DFT results

formula	symmetry	system	theory	remark	result	measured
ScLiN2I2	#14	-	DFT (LDA)	-	electronic DOS in a window of about ±0.4 eV centered on the Fermi energy 0.340 states/eV per atom	-
ordered Mo0.75W0.25S2	#25	-1.6% (010) biaxial strain	CHGNet 0.3.0+D3(BJ) (machine-learned potential)	-	atomic volume 17.2 Å^3/atom	-
GeSiCSn	Pmm2	at 1.5 GPa	DFT-PBEsol	-	atomic volume 17.5 Å^3/atom	-
Fe4Co3Pt	P4/mmm	on the lattice of Fe4Co3Ni	DFT (LDA)	-	electronic DOS in a window of about ±0.2 eV centered on the Fermi energy 1.122 states/eV per atom; spin polarization near EF -66.96 %; largest on-site spin moment 2.590 μB	-
InSb3Se6	R3m	-	PET-MAD-S 1.6 (machine-learned potential)	doubtful: it includes the strain energy of another functional's geometry	formation energy from the elements -0.36 eV/atom	-
Mg6O5S	#10	uniaxial [010] strain of -2.25%	DFT-PBEsol	-	cell parameter a 5.468 Å; lattice constant b 3.034 Å; c 7.633 Å; volumetric mass density 3.382 g/cm³; average nearest-neighbor distance 2.121 Å; shortest Mg–X distance (X in the first shell) 2.053 Å	-
Ge7Si5	#156	-	DFT (r2SCAN)	-	CBM effective mass 0.29 m₀	-
HfSiO4	R-3m	-	DFT-PBEsol	-	formation energy from the elements -2.58 eV/atom	HfSiO4 (I41/amd): formation enthalpy -2050 kJ/mol (powder, 298 K, drop solution calorimetry)
cubic barium titanium oxide	#221	Pm-3m starting model	AM05	-	calculated minimum direct band gap 1.890 eV	band gap 3.41 eV (thermal gap from high-temperature equilibrium conductivity (above 600 C), conductivity minimum vs PO2)
NiPd2IrGe4	#6	-	DFT-PBE	-	electronic DOS in a window of about ±0.2 eV centered on the Fermi energy 0.315 states/eV per atom	-
Mo3CrN4	#186	at 5 GPa	DFT-PBEsol	-	electronic DOS in a window of about ±0.4 eV centered on the Fermi energy 0.464 states/eV per atom	-
fluorite magnesium difluoride	-	-	r²SCAN+D3(BJ)	-	CBM effective mass 0.51 m₀	-